First-principles data

According to N12, a free-standing 2D crystal of NpSO5 has a magnetic moment of 0.14 μB per atom. According to PBEsol+DMFT, Y2NiZn3 [Pmm2] has a largest lasting moment of a d shell in the paramagnet of 0.050 μB, a largest instantaneous moment of a d shell of 0.985 μB and a mass enhancement of the quasiparticles of 1.049. At the rSCAN level, Ru2Al3 [I4/mmm] (+0.75% uniaxial strain along [100]) (remark: doubtful: the average over energy may be far from the value at the Fermi level itself, and can even change the other way) shows a density of states within about 0.2 eV of the Fermi level of 0.230 states/eV per atom. According to PET-OMat-S (machine-learned potential), NiTeO [P4/nmm] (remark: doubtful: it relaxed to a cell whose proportions differ from the given one's by over 8%) has an elastic constant C44 of 9.99 GPa and a Poisson's ratio (Hill average) of 0.306. At the DFT-r2SCAN level, UAu2Si2 [P4/nmm] (remark: not the ground state) shows a magnetic moment of 0.54 μB per atom. At the PET-OMat-S (machine-learned potential) level, Ir7Al3 [C2/m] (-1% biaxial strain in the (010) plane) shows a volume of 14.1 Å³ per atom. At the PET-OMat-S (machine-learned potential) level, HfZrAl2N4 [R3m] shows a lowest optical phonon at the zone centre (negative if imaginary) of 121.5 cm⁻¹. According to DFT-r2SCAN, Ti2TaIr [P4_2/mmc] has a density of states within about 0.2 eV of the Fermi level of 0.968 states/eV per atom and an energy relative to the Ama2 structure of 2.38 meV/atom. At the SevenNet-0 (machine-learned potential) level, PtNi5 [P-62m] shows an elastic constant C44 of 59.75 GPa, a Poisson's ratio (Hill average) of 0.366, a longitudinal speed of sound in a polycrystal of 5.162 km/s, a transverse speed of sound in a polycrystal of 2.374 km/s and an elastic Debye temperature of 350.9 K. At the r2SCAN+rVV10 level, PtGe2O4 [P2_1/c] shows a density of 8.080 g/cm³, a mean distance to the nearest neighbour of 1.879 Å, a lattice constant a of 4.879 Å, a lattice constant b of 5.937 Å, a lattice constant c of 6.350 Å and a β of the conventional cell of 115.4 °. According to r2SCAN+rVV10, W2Mo2Se3Te5 [P3m1] (-1.5% biaxial strain in the (0001) plane) has an electron effective mass of 0.51 electron masses. According to mTASK, MoFeIr2 [P4/mmm] (-2.4% uniaxial strain along [001]) has a density of states within about 0.2 eV of the Fermi level of 0.587 states/eV per atom and a mean Fermi velocity of 4.571 10⁵ m/s. At the AM05 level, CoNi2Ge [P4/mmm] shows a density of states within about 0.2 eV of the Fermi level of 1.186 states/eV per atom, a mean Fermi velocity of 1.500 10⁵ m/s, a spin polarisation near the Fermi level of -23.80 % and a largest spin moment on one atom of 0.379 μB. At the DFT-PBEsol level, Ti4AlC2N3 [R3m] shows a volume of 9.4 Å³ per atom. At the DFT-r2SCAN level, CsGeS3 [P-1] shows a volume of 29.7 Å³ per atom. At the DFT-HSE06 level, UIr [P21/c] (+3% uniaxial strain along [010]) shows a theoretical band gap of 0.00 eV. Measurements on unstrained UIr (P21/c) find a band gap of 0 eV (a metal, no gap). At the DFT-HSE06 level, Y2GaAl [P4/mmm] shows a theoretical band gap of 0.00 eV. At the vdW-DF-C09 level, LaAlTeSe [Pm] shows a theoretical band gap of 0.32 eV. At the DFT (LDA) level, MgIrLi2 [F-43m] shows a lowest optical phonon at the zone centre (negative if imaginary) of 217.6 cm⁻¹. According to HSEsol, Pt7Ni [Fm-3m] has a theoretical band gap of 0.00 eV. At the vdW-DF-C09 level, Ga4TeSe3 [Cm] (+1.6% uniaxial strain along [010]) (remark: doubtful: the differences between the cells may be largely numerical noise or rounding) shows an electron effective mass of 0.12 electron masses. According to r2SCAN+rVV10, Sn2SiSSe5 [P3m1] has a volume of 24.2 Å³ per atom. At the DFT (LDA) level, K4CdAsP [R3m] shows a hole mass (harmonic mean over directions) of 1.943 m_e. At the r2SCAN+rVV10 level, MnFe8Pt2Pd [Amm2] (+6.75% shear strain between [001] and [010]) (remark: not the ground state) shows a magnetic moment of 2.39 μB per atom. According to DFT-PBEsol, LaLuO3 [P3m1] (+1.6% biaxial strain in the (11-20) plane) (remark: doubtful) has a hole mass (harmonic mean over directions) of 1.148 m_e. According to DFT-r2SCAN, BiTaO4 [I4_1/amd] has a median energy of the optical transitions of 7.454 eV. According to DFT-r2SCAN, Ti3Rh6Fe2Ir [C2/m] has a density of states within about 0.4 eV of the Fermi level of 0.678 states/eV per atom, a spin polarisation near the Fermi level of -19.51 % and a largest spin moment on one atom of 3.357 μB. According to SevenNet-l3i5 (machine-learned potential), Cs4KCuO2Te [P4/mmm] (remark: without LO-TO splitting) has a highest zone-center phonon of 620 cm⁻¹. According to DFT-PBEsol, LiRu3C [Pm-3m] has a bulk modulus of 233 GPa. At the r2SCAN+D3(BJ) level, C6N6O3 [P2_1] (at 2 GPa) (remark: doubtful) shows a hole mass (harmonic mean over directions) of 3.570 m_e. At the rVV10 level, C26H12S8 [P-1] (at 1 GPa) shows a theoretical band gap of 1.23 eV. At the DFT-r2SCAN level, Pd3ZnO6 [Cmmm] (-0.5% uniaxial strain along [010]) shows a volume of 11.0 Å³ per atom.